Simulation summary

In$_{3}$B$_{2}$As$_{5}$ in Imm2, orthorhombic, under biaxial strain of +3% in the (100) plane by PET-OMAD-S (machine-learned potential) -> volume 22 Å³/atom
MgHgO2 in Pmmn by PBEsol -> volume 12 Å³/atom
C10H8Cl2AgI2N2 in P-1, -2.4% biaxial strain in the (001) plane by rVV10 -> volume 13 Å³/atom
NbRu2Fe in P4/mmm by PBEsol -> volume 14 Å³/atom
Heusler Cu$_{2}$MnSn, parallel spins by LDA -> volume 14 Å³/atom; vs experimental value: Cu2MnSn (Fm-3m): volume 14.72 Å³/atom (diffraction)
Ba$_{2}$BiBr in R$\bar{3}$m, rhombohedral, under biaxial strain of -1% in the (0001) plane by PET-OMat-S (machine-learned potential) -> volume 44 Å³/atom
Li4HF3 in Pm-3m, +0.75% uniaxial strain along [111] by LDA -> volume 8 Å³/atom
Si$_{2}$CSn in Pmm2, orthorhombic, 3 GPa by r2SCAN -> volume 16 Å³/atom
MoCoGaC in P6$_{3}$mc, hexagonal by r2SCAN -> volume 12 Å³/atom
UCoGa in P-62m by SevenNet-l3i5 (machine-learned potential) -> volume 17 Å³/atom
BaAg$_{2}$SnSSe$_{3}$ in Cm, monoclinic by r2SCAN -> volume 28 Å³/atom
SiSb$_{3}$ in R$\bar{3}$m, rhombohedral by MS2 -> volume 27 Å³/atom
FeCo$_{3}$B$_{4}$ in Pm, monoclinic, -0.75% uniaxial strain parallel to [010] by PET-OMat-S (machine-learned potential) -> volume 8 Å³/atom
RhRu$_{5}$ in Cmmm, orthorhombic by PBEsol -> volume 13 Å³/atom
Zr2Ta2NbFe in C2/m by r2SCAN -> volume 19 Å³/atom
Y$_{2}$CuAgO$_{4}$ in P$\bar{6}$m2, hexagonal by MACE-MPA-0 (machine-learned potential) -> volume 17 Å³/atom
Gd4Fe3ReSi4 in I-42m by PET-OMat-S (machine-learned potential) -> volume 19 Å³/atom
Y$_{4}$Ir$_{3}$Au in P4/mmm, tetragonal by PET-OMat-S (machine-learned potential) -> volume 21 Å³/atom
PrScOS$_{2}$ in P4/nmm, tetragonal by MACE-MPA-0 (machine-learned potential) -> volume 20 Å³/atom
GeSiC in I$\bar{4}$m2, tetragonal, under biaxial strain of +1.5% in the (001) plane by MACE-MPA-0 (machine-learned potential) (remark: doubtful: it relaxed to a cell whose proportions differ from the given one's by over 8%) -> volume 14 Å³/atom
molybdenum in I4/mmm, tetragonal by PBEsol -> volume 16 Å³/atom; vs experimental value: Mo (Im-3m): volume 15.58 Å³/atom (diffraction)
ordered VS$_{0.25}$Se$_{1.5}$Te$_{0.25}$ in Cm, monoclinic by r²SCAN+D3(BJ) -> volume 21 Å³/atom
In$_{2}$B$_{2}$NAs$_{3}$ in Amm2, orthorhombic by r2SCAN -> volume 18 Å³/atom
benchrotrene in P2$_{1}$/m, monoclinic, 1 GPa by PET-OMat-S+D3(BJ) (machine-learned potential) -> volume 10 Å³/atom; vs experimental value: C9H6CrO3 (P21/m) at ambient pressure: volume 11.10 Å³/atom (100 K, diffraction)
K$_{2}$CuAuC$_{4}$ in P4/mmm, tetragonal by PET-MAD-S 1.6+D3(BJ) (machine-learned potential) -> volume 22 Å³/atom
NbMoC$_{2}$ in P$\bar{6}$m2, hexagonal by PBEsol -> volume 11 Å³/atom
W$_{3}$CrB$_{4}$ in Imm2, orthorhombic, +0.75% uniaxial strain parallel to [100] by r2SCAN -> volume 10 Å³/atom
C16H4Cl4N4 in P-1, +1% biaxial strain in the (001) plane by r²SCAN+D3(BJ) -> volume 13 Å³/atom; vs experimental value: unstrained C16H4Cl4N4 (P-1): volume 12.89 Å³/atom (296 K, diffraction)
WNb$_{3}$S$_{7}$Te in Pm, monoclinic by r²SCAN+rVV10 -> volume 20 Å³/atom
Ca4CoSe5 in R-3m by r2SCAN -> volume 24 Å³/atom
MAX-phase Ti$_{2}$GaN, +0.8% uniaxial strain parallel to [1$\bar{1}$00] by r2SCAN -> volume 13 Å³/atom
Ni3Ag in I4/mmm by MACE-MPA-0 (machine-learned potential) -> volume 13 Å³/atom